Computed values

With r2SCAN, we obtain for WMoN2 (space group P-3m1) ((11-20) plane strained biaxially by +1%) a strain normal to the (11-20) plane of -0.774 %.

Calculations on MgCdZnTe3 (space group P3m1) (+1% biaxial strain in (0001), no Poisson relaxation) with PBE (remark: doubtful) yield a mean electronic relative permittivity of 7.739 and a long-wavelength refractive index (mean over directions) of 2.782.

Calculations on Mn2Co3Ni3 (space group P-4m2) with TPSS yield a density of states within about 0.2 eV of the Fermi level of 1.295 states/eV per atom, a spin polarisation near the Fermi level of 6.99 % and a largest spin moment on one atom of 2.984 μB.

With PBEsol, we obtain for PdNiPb (space group P4/nmm) a resistivity times mean free path, ρλ (along c) of 12.87 10⁻¹⁶ Ω m².

With r2SCAN, we obtain for palladium monosilicide (PdSi) (space group P6_3/mmc) a density of states within about 0.2 eV of the Fermi level of 0.453 states/eV per atom, a mean Fermi velocity of 7.140 10⁵ m/s, a shear modulus (Hill average) of 32.89 GPa, a Young's modulus (Hill average) of 92.36 GPa, an energy relative to the P213 structure of -56.19 meV/atom and a Poisson's ratio (Hill average) of 0.404.

With PET-OMAD-S (machine-learned potential), we obtain for bcc elemental sodium a volume of 36.3 Å³ per atom. As measured, it has a volume of 39.49 Å³/atom (293 K, diffraction).

With r²SCAN+D3(BJ), we obtain for ruthenium(VIII) oxide (RuO4) (space group C2/c) (+1.6% [001] uniaxial strain) an energy relative to the unstrained cell of 0.090 meV/atom and a uniaxial stress, positive in tension of 0.383 GPa.

Calculations on Ge2Au2Te5 (space group P-3m1) (P-3m1 site ordering, fraction of unlike pairs = 29%) with PBEsol yield a volume of 24.8 Å³ per atom.

With PBEsol, we obtain for a 2D form of SbVSe4 (uniaxial strain of -0.8% in the sheet plane, transverse to the shortest primitive vector) (remark: doubtful) a spin polarisation near the Fermi level of 28.31 %.

With r2SCAN, we obtain for LuCuSn (space group P6_3mc) ((10-10) plane strained biaxially by -1.6%) a lattice constant c of 7.011 Å, a density of 9.864 g/cm³, a mean distance to the nearest neighbour of 2.708 Å, a shortest distance from Sn to its first shell of neighbours of 2.651 Å, a longest distance from Sn to its first shell of neighbours of 3.230 Å and a strain normal to the (10-10) plane of 1.020 %. As measured, unstrained LuCuSn (P63mc) has a = 4.464, c = 7.09 Å (powder and single-crystal XRD).

With Stillinger-Weber (force field), we obtain for Cd4ZnSe5 (space group Imm2) a shear modulus (Hill average) of 30.98 GPa and a Young's modulus (Hill average) of 78.49 GPa.

With GW (G0W0 from LDA), we obtain for cubic strontium titanium oxide (+4.5% biaxial strain in (001), no Poisson relaxation) a calculated smallest direct gap of 3.440 eV. In experiments on unstrained SrTiO3 (cubic perovskite, Pm-3m), the smallest direct gap is 3.75 eV.

With PBE+D3(BJ), we obtain for Ta2WMoS8 (space group Pmm2) ((010) plane strained biaxially by -3%) a density of states within about 0.4 eV of the Fermi level of 0.434 states/eV per atom.

Calculations on α-zirconium (P = 2 GPa) with r2SCAN (remark: doubtful) yield a mean Fermi velocity of 3.814 10⁵ m/s.

With PET-OMat-S (machine-learned potential), we obtain for TaNb4C5 (space group R-3m) (remark: without LO-TO splitting) a highest zone-center phonon of 629 cm⁻¹.

Calculations on PbFCl-type CaFCl (+3.6% biaxial strain in (100), no Poisson relaxation) with PBE (remark: without LO-TO splitting) yield a highest zone-center phonon of 316 cm⁻¹.